Simulation summary

formula, symmetry, case, method, remark, result, expt.
Bi2Se3, "Pnma, no. 62", -, r2SCAN, -, "computed direct gap Eg,dir 1.221 eV", "Bi2Se3 (quintuple-layer structure, R-3m): band gap = 0.3 eV (ARPES)"
MgAl2, -, "film with its surfaces parallel to the (0001) planes, slab thickness ca. 7 Å, Miller indices {111} referred to the underlying cubic lattice", LDA+SOC, doubtful, DOS within ~0.2 eV of EF 0.605 states/eV per atom, -